Q: What does PET-OMat-S (machine-learned potential) give for tetragonal CdSn$_{4}$Te$_{5}$ (I4/mmm)?
A: The shear modulus (VRH average) is 20.44 GPa, the isotropic Young's modulus in the Voigt–Reuss–Hill (VRH) scheme is 52.42 GPa, the elastic tensor component C$_{11}$ is 64.15 GPa, the elastic tensor component C$_{12}$ is 39.46 GPa, the elastic tensor component C$_{13}$ is 15.14 GPa and the elastic tensor component C$_{33}$ is 93.86 GPa.

Task: estimate the GGA-PBEsol result for a P-on-Te substitution in orthorhombic Y$_{4}$As$_{3}$Te (Pmmm) (1 in 4) (remark: doubtful).
Answer: energy of substitution -0.66 eV

Task: estimate the GGA-PBEsol result for a neutral O vacancy defect (next to 1 Cr, 1 Mn and 1 W) in orthorhombic MnCr$_{2}$WO$_{8}$ (Cmmm) (24-atom cell, from the pure elements) (remark: not the ground state).
Answer: energy of formation 4.02 eV

Task: estimate the r2SCAN meta-GGA result for In substituting for Ni in B2 NiAl (Pm-3m) (1 in 16) (remark: doubtful).
Answer: energy of substitution 3.11 eV

Q: What does GGA-PBEsol give for a (100) thin film of Ni$_{3}$Ge (about 9 Å thick, with Pd for the outermost Ni)?
A: The average nearest-neighbor distance is 2.442 angstrom, the thickness d from the bottommost to the topmost atom is 7.650 angstrom and the shortest interatomic distance between a substituted site and the remainder of the film is 2.362 angstrom.

Q: What does r2SCAN+D3(BJ) give for an isolated sheet of orthorhombic AgHS (Aem2) (2 layers)?
A: The thickness d from the bottommost to the topmost atom is 10.21 angstrom and the mean interlayer distance is 5.893 angstrom.

Task: estimate the HSE06+D3(BJ) result for a P-on-S substitution (site 4 of 4) in triclinic Pt$_{5}$S$_{4}$Se$_{3}$Te$_{3}$ (P1) (1 in 8).
Answer: DOS within ~0.4 eV of E$_{F}$ 0.136 states/eV per atom

Q: What does GGA-PBEsol give for tetragonal La$_{4}$Ag$_{3}$Zn (P4/mmm)?
A: The DOS within ~0.4 eV of E$_{F}$ is 1.035 states/eV per atom.

Q: What does optPBE-vdW give for the (100) surface of Nb5W2 (I4/mmm) (4.8 Å film)?
A: The vacuum work function is 3.78 eV.

Q: What does PBEsol+DMFT give for a Sr-on-vanadium substitution in Cu3Au-type VPt$_{3}$ (1 in 8)?
A: The largest local d moment surviving at long times in the paramagnet is 1.322 Bohr magnetons and the max. d-shell μ$_{inst}$ is 2.206 Bohr magnetons.

Q: What does GGA-PBEsol give for Ni7GaP2 (I4/mmm) (remark: without LO-TO splitting)?
A: The highest-frequency Γ mode without LO–TO splitting is 405 1/cm.

Task: estimate the LDA+U result for a neutral O interstitial in Hf4CuSi (P4/mcc) (24-atom cell).
Answer: DOS within ~0.4 eV of E$_{F}$ 0.860 states/eV per atom

Task: estimate the HISS result for YNi4Ga2Al (R-3m).
Answer: computed band gap 0.00 eV

Q: What does GGA-PBEsol give for triclinic CuWO$_{4}$ (remark: not the ground state)?
A: The heat of formation is -1.62 eV/atom.
In experiments on it, the formation enthalpy is -1105 kJ/mol, or -1.9088 eV/atom (298 K).

Q: What does HSE06 hybrid DFT give for a Li-on-Cu substitution in hexagonal CuCNS (P6$_{3}$mc) (1 in 8)?
A: The computed largest gap near E$_{F}$ is 3.372 eV and the computed E$_{LUMO}$ − E$_{HOMO}$ is 3.372 eV.
Measurements on undoped CuCNS (P63mc) find a band gap of 3.6 eV.

Task: estimate the HSE03 result for a (001)-oriented orthorhombic La$_{3}$FeC$_{3}$ surface (Cmcm) (13.6 Å film) (remark: doubtful: it includes the strain energy of another functional's geometry).
Answer: γ$_{surf}$ 0.91 J/m²

Task: estimate the r2SCAN meta-GGA result for a (010)-oriented monoclinic Ta$_{3}$Mo surface (P2$_{1}$/m) (6.9 Å film).
Answer: DOS within ~0.2 eV of E$_{F}$ 0.963 states/eV per atom

Task: estimate the HSE12s result for double perovskite Y$_{2}$CoMnO$_{6}$.
Answer: highest spin magnetic moment among all atomic sites 2.975 Bohr magnetons

Task: estimate the r2SCAN meta-GGA result for the (0001) surface of CrPt3 (P63/mmc) (6.7 Å film).
Answer: DOS within ~0.2 eV of E$_{F}$ 1.217 states/eV per atom, spin polarization near the Fermi level 46.48 % and highest spin magnetic moment among all atomic sites 3.673 Bohr magnetons

Q: What does HSE06 hybrid DFT give for a (100)-oriented monoclinic K$_{5}$H$_{3}$F$_{2}$ surface (C2/m) (11.1 Å film)?
A: The E$_{vac}$ − E$_{VBM}$ is 3.46 eV.

Task: estimate the PET-OMAD-S (machine-learned potential) result for tetragonal TaV$_{2}$Ga (P4/mmm).
Answer: incompressibility 163 GPa

Task: estimate the rVV10 result for a neutral Zr-on-Hf antisite in orthorhombic HfZr$_{3}$Bi$_{4}$ (Pmmn) (32-atom cell, from the pure elements) (remark: doubtful: it includes the strain energy of another functional's geometry).
Answer: energy of formation -0.38 eV

Task: estimate the GGA-PBEsol result for a (110)-oriented cubic MnNiSn surface (F-43m) (10.2 Å film).
Answer: magnetization M 1.27 μ_B/atom

Task: estimate the OFR2 result for Cd3Zn2SeTe4 (R3m) (remark: doubtful: it includes the strain energy of another functional's geometry).
Answer: heat of formation -0.50 eV/atom

Q: What does rSCAN give for an In-on-Zn substitution in hexagonal SrPtZn (P6$_{3}$/mmc) (1 in 8) (remark: doubtful: it includes the strain energy of another functional's geometry)?
A: The energy of substitution is 0.13 eV.

Q: What does N12 give for the (110) surface of Ca3Zn2Ga (P4/mmm) (7.6 Å film)?
A: The vacuum work function is 2.85 eV.

Task: estimate the MS0 result for a neutral Ca-on-Se antisite (next to 3 Ca, 2 Sr and 1 Y) in monoclinic SrCa$_{2}$YSe$_{4}$ (P2/m) (32-atom cell).
Answer: DOS within ~0.4 eV of E$_{F}$ 0.386 states/eV per atom

Q: What does r2SCAN meta-GGA give for a (110) thin film of SrLa$_{4}$Ag$_{5}$ (about 8 Å thick, with Zn for the outermost Ag)?
A: The vacuum work function is 2.99 eV.

Q: What does GGA-PBEsol give for monoclinic Ir$_{2}$In$_{5}$ (C2/c)?
A: The DOS within ~0.4 eV of E$_{F}$ is 0.303 states/eV per atom, the shear modulus (VRH average) is 32.96 GPa, the isotropic Young's modulus in the Voigt–Reuss–Hill (VRH) scheme is 89.66 GPa, the Poisson's ratio (Hill) is 0.360, the isotropic aggregate V$_{P}$ is 3.663 km s⁻¹ and the S-wave velocity of the polycrystalline material is 1.713 km s⁻¹.

Task: estimate the BEEF-vdW result for V substituting for Cu (site 2 of 2) in Cu3AsSe4 (I-42m) (6.67% V).
Answer: DOS within ~0.4 eV of E$_{F}$ 0.388 states/eV per atom

Q: What does GGA-PBEsol give for monoclinic Sr$_{5}$S$_{4}$Se (C2/m)?
A: The volume per atom is 27.2 Å^3/atom.

Q: What does MACE-MPA-0 (machine-learned potential) give for an Au-on-Ir substitution in rhombohedral Mg$_{2}$IrAl$_{3}$ (R-3m) (1 in 8)?
A: The energy of substitution is 1.32 eV.